| compound | space group | system | theory | remark | calculated energy gap [eV] | observed |
|---|---|---|---|---|---|---|
| Ti6ZnTe2 | P-62m | - | HSE06 | - | 0.00 | - |
| TaSbV2O10 | Amm2 | - | GW (G0W0@r2SCAN) | - | 3.30 | - |
| Ni4In5Sn3 | P-43m | - | HISS | - | 0.00 | - |
| Y2AuO2 | I4/mmm | - | MS0 | - | 0.00 | - |
| ScAgAl | Amm2 | - | HISS | - | 0.00 | - |
| Ru2CoAl3 | P-3m1 | - | PBEsol+DMFT | - | 0.00 | - |
| MoO3 | P63 | - | HSE06 | - | 3.73 | MoO3 (Pnma): band gap 2.9 eV (crystalline) |
| CsBr | P63/mmc | - | HSE12s | - | 5.19 | CsBr (Pm-3m): band gap 7.3 eV |
| KZrO3 | C2/m | - | r2SCAN-L | - | 3.47 | - |
| BaSrH3Br | C2/m | - | HSE06 | - | 2.99 | - |
| NaAgS | F-43m | - | PBEsol0 | - | 1.94 | - |
| rhombohedral Bi | - | +0.8% biaxial strain parallel to (11-20) | mBEEF | - | 0.00 | unstrained Bi (R-3m): smallest direct gap 0.01 eV (0 K, L-point gap of a semimetal, indirect band overlap) |
| SrTe | P63/mmc | - | evGW0@r2SCAN | - | 3.28 | SrTe (Fm-3m): smallest direct gap 3.6 eV (optical spectroscopy) |
| GaAuBi2 | R3m | - | HSE06 | - | 0.00 | - |
| Cd7S5Se2 | R3m | - | HISS | - | 2.01 | - |
| BaGa2Al4 | Cmmm | - | HSE06 | - | 0.00 | - |
| BaSr2CaSe4 | Cmmm | - | PBEsol | - | 1.85 | - |
| Sc4InAl | P-6m2 | +4.5% shear strain between [0001] and [1-100] | LDA (VWN) | - | 0.00 | - |
| omeiite (OsAs2) | Pnnm | - | BLYP | - | 0.53 | optical gap 0.9 eV (300 K, direct) |
| Ti2V3S4Se6 | P3m1 | - | HSE06 | - | 0.00 | - |
| Sr2ScSbO6 | R-3 | - | HSE06 | - | 5.83 | - |
| ZnAl2SeS3 | Cm | - | HSE06 | - | 3.61 | - |
| SrCuO6I | P312 | - | PBEsol | doubtful: two programs disagree under PBEsol | 0.45 | - |
| CaHg2 | C2/m | - | HSE06 | doubtful | 0.00 | - |
| delafossite PdCoO2 | - | pressure: 10 GPa | LDA | - | 0.00 | PdCoO2 (R-3m) at ambient pressure: band gap 0 eV (a metal, no gap) |
| macedonite (PbTiO3) | - | -0.75% [110] uniaxial strain | HSE06 | - | 3.00 | - |
| La4NiPt3Si4 | C2 | at 0.5 GPa | HSE06 | - | 0.00 | - |
| Cu2Ni2AsP | P4mm | - | MS-PBEl | - | 0.00 | - |
| NbNiB4 | Cmmm | - | HISS | - | 0.00 | - |
| BiPTe2Br2 | Pm | - | evGW@r2SCAN | - | 1.12 | - |
| TaTi3C2N2 | P4/mmm | on the lattice of HfTi3C2N2 | HSE06 | - | 0.00 | - |
| Be2HgSSe2 | Cmc21 | - | PBEsol | - | 1.89 | - |